With PBEsol, we obtain for ordered Mg0.5Hg0.5Se0.25S0.75 in Fmm2, no. 42 a calculated band-gap energy of 0.90 eV.
Calculations on the (110) surface of HfW in Pm-3m (14.0 Å film) with LDA yield a calculated band-gap energy of 0.00 eV.
Calculations on a (10-10)-oriented surface of NiAs-type CrSb in P6_3/mmc, no. 194 (film 13.5 angstroms in thickness) with LDA yield a calculated band-gap energy of 0.00 eV. Experiment gives bulk CrSb (P63/mmc) a band gap of 0 eV (metallic, no gap).
Calculations on Mo2WC3 in R32 with PBE yield a calculated band-gap energy of 0.00 eV.
With PBE, we obtain for a sheet of HfZrSe4 in C2/m (2 layers) a calculated band-gap energy of 0.31 eV.
Calculations on Ga3NAs2 in I-4m2, no. 119 with HSE03 yield a calculated band-gap energy of 0.00 eV.
With PBE, we obtain for ordered Na0.5Li0.5NbO3 in R3, no. 146 a calculated band-gap energy of 3.19 eV.
Calculations on a (11-20)-oriented surface of ordered In0.5Al0.5P0.5As0.5 in R3m, no. 160 (film 10.3 angstroms in thickness) with revPBE yield a calculated band-gap energy of 0.96 eV.
With PBE, we obtain for a (11-20)-oriented surface of Si2CGe in P3m1, no. 156 (film 3.4 angstroms in thickness) a calculated band-gap energy of 0.62 eV.
With HSE06, we obtain for SnPbGe2Se4 in Pm a calculated band-gap energy of 0.95 eV.
Calculations on the (10-10) surface of LaY in R-3m (7.4 Å film) with PBE yield a calculated band-gap energy of 0.00 eV. Measurements on bulk LaY (phase not stated) find a band gap of 0 eV (a metal, no gap).
Calculations on a (010)-oriented surface of GaAl2PAs2 in Imm2, no. 44 (film 12.0 angstroms in thickness) with HSE06@PBE yield a calculated band-gap energy of 1.78 eV.